We ran HSE06@PBE on trigonal Se [P3121, No. 152] (+1.2% equibiaxial strain in (0001)) and found that its theoretical minimum direct band gap is 1.193 eV. In the lab, unstrained Se (P3221) shows a smallest direct gap of 1.95 eV (at an unstated temperature).
When orthorhombic ordered Sn0.4Si0.1Ge0.5 [Imm2, No. 44] is calculated with GFN1-xTB (tight binding), the volume is 27.2 Å^3/atom.
We ran PBEsol on orthorhombic CoFe4Ni2Pd [Amm2, No. 38] ((001) in-plane biaxial strain of +4.5%, no out-of-plane cell relaxation) and found that its near-Fermi-level density of states (DOS, window half-width ≈ 0.2 eV) is 1.018 states/eV per atom, its near-EF spin polarization is -69.48 %, its largest single-site spin moment (m_max) is 2.805 μ_B, its E_strained − E_unstrained is 58.53 meV atom⁻¹ and its average in-plane stress (tensile positive) is 15.76 GPa.
We ran PBE on Mg2SnGeN4 [Pc] (+2% biaxial strain in the (001) plane, other dimensions held) and found that its electron band mass is 0.19 m0.
When tetragonal InN4Sc2Y [I-4m2, No. 119] (-2% equibiaxial strain in (001)) is calculated with PBE, the ε⊥ (normal to the (001) plane) is 1.487 %.
When tetragonal ordered In0.75Ga0.25Te [I-42m, No. 121] is calculated with LDA (remark: doubtful: it includes the strain energy of another functional's geometry), the formation energy per atom is -0.24 eV/atom.
When rhombohedral ordered Sc0.8Ga0.2N [R-3m, No. 166] is calculated with MACE-MPA-0 (machine-learned potential), the arithmetic mean of the Voigt and Reuss shear moduli is 132.5 GPa, the Hill Young's modulus EH is 325.7 GPa, the single-crystal elastic constant C11 is 403.9 GPa, the single-crystal elastic constant C12 is 113.5 GPa, the single-crystal elastic constant C13 is 86.56 GPa and the single-crystal elastic constant C33 is 421.7 GPa.
When BaSr2Ti3O9 [P-3m1] (+2.25% biaxial strain in the (0001) plane) is calculated with HSE06, the theoretical band-gap energy is 3.03 eV.
When orthorhombic ordered Ge0.5Si0.5O2 [C2221, No. 20] (uniaxially strained by +2% along [001]) is calculated with HSE06@PBE, the theoretical minimum direct band gap is 6.144 eV.
When orthorhombic CrCuK4S4 [I222, No. 23] ((001) in-plane biaxial strain of +2%, no out-of-plane cell relaxation) is calculated with PBEsol, the net magnetization is 0.30 μ_B/atom.
We ran PBE+D3(BJ) on monoclinic Al2As4BGa [Cm, No. 8] and found that its theoretical band-gap energy is 0.31 eV.
When Ir2GeSi [P4/mmm] is calculated with WC, the near-Fermi-level density of states (DOS, window half-width ≈ 0.2 eV) is 0.484 states/eV per atom and the Fermi-surface average of vF is 5.973 10⁵ m/s.
When rhombohedral RbS2Y [R-3m, No. 166] (+2% equibiaxial strain in (11-20)) is calculated with HSE06@PBE, the theoretical band-gap energy is 3.37 eV. In the lab, RbS2Y (R-3m) shows an optical gap of 4.04 eV (at room temperature, from photoluminescence excitation spectra, on an Eu-doped single crystal).
When hexagonal S4SnW [P-6m2, No. 187] (+2.4% equibiaxial strain in (0001)) is calculated with PBE+D3(BJ), the E_strained − E_unstrained is 16.27 meV atom⁻¹ and the average in-plane stress (tensile positive) is 5.424 GPa.
We ran revPBE on cubic Co2SnV [Fm-3m, No. 225] and found that its net magnetization is 0.74 μ_B/atom. As measured, it has a saturation moment per atom of 0.302 μB (L2_1 Heusler).
When half-Heusler TaFeSb [F-43m] (+3% uniaxial strain along [110]) is calculated with LDA (remark: doubtful), the reciprocal of the direction-averaged inverse hole effective mass is 0.935 m0.
We ran PET-OMat-S (machine-learned potential) on tetragonal Ag2CoMnO4 [I-4m2, No. 119] and found that its arithmetic mean of the Voigt and Reuss shear moduli is 32.42 GPa, its Hill Young's modulus EH is 89.82 GPa, its single-crystal elastic constant C11 is 182.4 GPa, its single-crystal elastic constant C12 is 140.4 GPa, its single-crystal elastic constant C13 is 90.94 GPa and its single-crystal elastic constant C33 is 175.1 GPa.
When LiNbO3-type GeO3Zn (+2% equibiaxial strain in (10-10)) is calculated with PBEsol, the electron band mass is 0.21 m0.
We ran PBE+D3(BJ) on VMoS2Se2 [P-6m2] (+0.8% biaxial strain in the (0001) plane) and found that its near-Fermi-level density of states (DOS, window half-width ≈ 0.2 eV) is 0.224 states/eV per atom, its near-EF spin polarization is -12.87 %, its largest single-site spin moment (m_max) is 0.820 μ_B, its E_strained − E_unstrained is 1.486 meV atom⁻¹ and its average in-plane stress (tensile positive) is 1.722 GPa.
When YSi2 [P6/mmm] is calculated with PBEsol, the density ρ is 4.317 g/cm³, the cell length a is 4.073 angstrom and the lattice parameter c is 3.884 angstrom. Measurements on it find a density of 4.265 g/cm³ (hexagonal, X-ray) and a = 3.83, c = 4.14 Å (diffraction).
We ran LDA on hexagonal S2ScTl [P63/mmc, No. 194] (+2% equibiaxial strain in (0001)) and found that its E_strained − E_unstrained is 6.078 meV atom⁻¹ and its average in-plane stress (tensile positive) is 2.200 GPa.
We ran PBE on monoclinic HfO6Si2 [C2, No. 5] (same cell size and shape as TiSi2O6) and found that its average distance from each atom to its closest neighbor is 1.662 angstrom and its average Hf-site bond length (4 nearest neighbors) is 1.939 angstrom.
When a sheet of Al2SeS (+3% biaxial strain in its plane) is calculated with revPBE (remark: without LO-TO splitting), the highest-frequency Γ mode without LO–TO splitting is 445 cm-1.
When monoclinic LaO7ScSi2 [C2, No. 5] (P = 4 GPa) is calculated with SevenNet-0 (machine-learned potential), the volume is 12.7 Å^3/atom.
When cubic O3SrTi (uniaxially strained by +1.6% along [111]) is calculated with PBEsol, the cell length a is 3.907 angstrom, the density ρ is 5.111 g/cm³, the average distance from each atom to its closest neighbor is 2.112 angstrom, the shortest O–neighbor distance in the first coordination shell is 1.953 angstrom, the longest O–X distance (X = first-shell neighbor) is 1.953 angstrom and the mean strain normal to the load axis is -0.381 %. When unstrained O3SrTi (cubic perovskite, Pm-3m) is measured, a = 3.905 Å (bulk). When unstrained O3SrTi (perovskite, Pm-3m) is measured, the density is 5.12 g/cm³ (from unit-cell volume).
We ran PBE on monoclinic Ge2NiPt3Si2 [Pm, No. 6] (uniaxially strained by +1.2% along [010]) and found that its cell length a is 5.619 angstrom, its cell length b is 3.653 angstrom, its lattice parameter c is 6.011 angstrom, its density ρ is 11.38 g/cm³, its average distance from each atom to its closest neighbor is 2.424 angstrom and its shortest Ni–neighbor distance in the first coordination shell is 2.430 angstrom.
When orthorhombic O6Pb2SnZr [Amm2, No. 38] is calculated with LDA, the electron band mass is 0.46 m0.
We ran PBE on trigonal Co6Ga2Mn3Si [P-3m1, No. 164] and found that its near-Fermi-level density of states (DOS, window half-width ≈ 0.4 eV) is 0.456 states/eV per atom and its largest single-site spin moment (m_max) is 3.001 μ_B.
When orthorhombic CoSiV [Pnma, No. 62] (-0.5% equibiaxial strain in (001)) is calculated with PBE, the volume is 12.0 Å^3/atom. Experiment gives unstrained CoSiV (Pnma) a volume of 12.23 Å³/atom (293 K, diffraction).
When NiCuIn3 [P3m1] (-0.5% uniaxial strain along [1-100]) is calculated with PBEsol, the near-Fermi-level density of states (DOS, window half-width ≈ 0.2 eV) is 0.226 states/eV per atom, the E_strained − E_unstrained is 0.163 meV atom⁻¹ and the σ_uniaxial (tensile > 0) is -0.501 GPa.
We ran PBEsol on a sheet of GaI3 and found that its ionisation energy is 5.84 eV.
We ran MACE-MPA-0+D3(BJ) (machine-learned potential) on monoclinic I2MgO6 [P21, No. 4] and found that its volume is 14.5 Å^3/atom.